In experiments on unstrained CuGaSe2 (chalcopyrite, I-42d), the highest zone-centre phonon is 273 cm⁻¹ (single crystal, E mode, Raman). We ran GGA-PBEsol on chalcopyrite CuGaSe2 (under biaxial strain of -1.6% in the (001) plane) (remark: without LO-TO splitting) and found that its top zone-centre optical mode is 250 cm⁻¹.
Experimentally, Si0.5Ge0.5 (diamond-type random alloy, Fd-3m) has a highest zone-centre phonon of 490 cm⁻¹ (film, 300 K, Raman scattering). We ran LDA on 2H-Si0.5Ge0.5 (under uniaxial strain of +2% in the [1-100] direction) (remark: without LO-TO splitting) and found that its top zone-centre optical mode is 411 cm⁻¹.
We ran PET-OMAD-S (machine-learned potential) on NbTiN2 (space group R3m) and found that its formation energy is -1.24 eV per atom.
When CaSn3Se2S2 (space group P4/mmm) (-1% biaxial strain in the (001) plane) is calculated with GGA-PBEsol, the perpendicular strain ε⊥ along the (001) normal is 0.241 %.
We ran GGA-PBE on orthorhombic Sn3Si2C3 (space group Amm2) (3 GPa) and found that its longest Si bond length in the first coordination shell is 2.640 Å and its volumetric change is -4.465 %.
When orthorhombic ordered ZnS0.2Se0.6Te0.2 (space group Imm2) (under biaxial strain of -1.6% in the (001) plane) is calculated with RPBE, the cell volume per atom is 25.5 Å³ per atom.
We ran GGA-PBE on monoclinic PdNi3Si4 (space group Pm) and found that its density of states N(E) averaged over approximately EF ± 0.2 eV is 0.314 states/eV per atom.
When monoclinic MoCrSe6 (space group Pm) is calculated with PBE+D3(BJ) (remark: doubtful), the density of states N(E) averaged over approximately EF ± 0.2 eV is 0.291 states/eV per atom.
In experiments on Cs2PbSnI6 (alloy, Pnma), the band gap is 1.35 eV (film, optical absorption onset). We ran HSE06@PBE on tetragonal Cs2PbSnI6 (space group P4/mmm) and found that its theoretical band gap Eg is 1.33 eV.
When tetragonal Ba2FeTaO6 (space group P4/mmm) (3 GPa) is calculated with GGA-PBEsol, the cell parameter a is 3.962 Å, the c-axis length is 8.183 Å, the mass density is 7.854 g/cm^3, the mean NN distance is 2.122 Å, the shortest Ta–neighbor distance in the first coordination shell is 1.962 Å and the longest Ta bond length in the first coordination shell is 1.981 Å.
We ran PET-MAD-S 1.6 (machine-learned potential) on hexagonal Ni2AsBi (space group P-6m2) and found that its cell volume per atom is 16.7 Å³ per atom.
When rhombohedral Mg2Ge2N3Cl3 (space group R3) (under biaxial strain of +1.2% in the (10-10) plane) is calculated with GGA-PBEsol, the cell volume per atom is 15.4 Å³ per atom.
We ran GGA-PBEsol on orthorhombic YScGaN3 (space group Imm2) and found that its cell volume per atom is 11.8 Å³ per atom.
When rhombohedral ordered In0.2Ga0.8As0.4Sb0.6 (space group R3m) (under biaxial strain of +2% in the (0001) plane) is calculated with GGA-PBEsol, the density of states N(E) averaged over approximately EF ± 0.2 eV is 0.036 states/eV per atom, the energy relative to the unstrained structure is 7.593 meV atom⁻¹ and the ⟨σ∥⟩ (tension positive) is 2.228 GPa.
We ran LDA on Mg6CdZnSe8 (space group Cmmm) (+0.5% biaxial strain in the (100) plane) (remark: doubtful: the gap is so narrow that the bands may be crossed or inverted) and found that its theoretical smallest direct gap is 0.145 eV.
When Ga3PAsSb (space group Cm) is calculated with MACE-MPA-0 (machine-learned potential), the cell volume per atom is 24.4 Å³ per atom.
When Sn (I41/amd) is measured, the volume is 27.06 Å³/atom (298 K, diffraction). When simple cubic Sn is calculated with GGA-PBE, the cell volume per atom is 29.3 Å³ per atom.
When monoclinic ordered In0.4Ga0.2Al0.4Sb (space group Cm) (under biaxial strain of -4.5% in the (001) plane) is calculated with PET-MAD-S 1.6 (machine-learned potential), the cell volume per atom is 29.9 Å³ per atom.
When 4H-SiC (under uniaxial strain of -3% in the [0001] direction) is calculated with GGA-PBEsol, the mean ε_trans is 0.321 %.
We ran PET-OMat-S (machine-learned potential) on rhombohedral CaMgOS (space group R3m) (5 GPa) and found that its cell volume per atom is 15.2 Å³ per atom.
When orthorhombic Au2Ta2P3Cl3 (space group Amm2) (using the Ag2Ta2P3Cl3 cell parameters) is calculated with WC, the density of states N(E) averaged over approximately EF ± 0.2 eV is 0.476 states/eV per atom.
When Ge2SSe (space group P4/mmm) is calculated with LDA (remark: doubtful: it includes the strain energy of another functional's geometry), the structural energy difference relative to the Amm2 form is -15.33 meV atom⁻¹.
When monoclinic Ga2Al5As7 (space group C2) (C2 ordering, 43% unlike pairs) is calculated with GGA-PBEsol, the ΔE relative to the C2 ordered structure (48% unlike pairs) is -0.195 meV atom⁻¹.
We ran GGA-PBE on hexagonal TaBaSe2 (space group P-6m2) and found that its density of states N(E) averaged over approximately EF ± 0.2 eV is 0.475 states/eV per atom and its average band velocity magnitude at EF is 4.897 10⁵ m/s.
We ran SevenNet-0+D3(BJ) (machine-learned potential) on orthorhombic KBiSn2O6 (space group Amm2) (under uniaxial strain of -1% in the [010] direction) and found that its energy relative to the unstrained structure is 0.773 meV atom⁻¹ and its σ (uniaxial, tension positive) is -1.789 GPa.
We ran LDA on NbF5 (space group I4/m) and found that its theoretical smallest direct gap is 4.465 eV.
We ran PET-OMAD-S+D3(BJ) (machine-learned potential) on monoclinic ZrSnS4 (space group P2/m) (under uniaxial strain of -1% in the [001] direction) and found that its lowest optical phonon frequency at Γ (imaginary shown as negative) is 55.23 cm⁻¹.
When monoclinic In2AlN2As (space group Pm) (under biaxial strain of +1.6% in the (010) plane) is calculated with MACE-MPA-0 (machine-learned potential), the energy relative to the unstrained structure is 4.004 meV atom⁻¹ and the ⟨σ∥⟩ (tension positive) is 2.253 GPa.
We ran r²SCAN on orthorhombic PtNi2Al3 (space group Fmm2) (+2.4% strain along the [100] axis, no transverse cell relaxation) and found that its mean NN distance is 2.442 Å, its shortest Al–neighbor distance in the first coordination shell is 2.434 Å and its longest Al bond length in the first coordination shell is 2.478 Å.
When Si2CO6 (space group C2) (-2% uniaxial strain along [010]) is calculated with GGA-PBE, the CBM effective mass is 0.53 m_0.
When orthorhombic FePd2Pt (space group Fmmm) (NM calculation) is calculated with BLYP (remark: doubtful: it includes the strain energy of another functional's geometry), the ΔE relative to the FM-initialized calculation is 1328 meV per Fe atom.
When antiperovskite Lu3InN (space group Pm-3m) is calculated with LDA, the density of states N(E) averaged over approximately EF ± 0.2 eV is 0.345 states/eV per atom.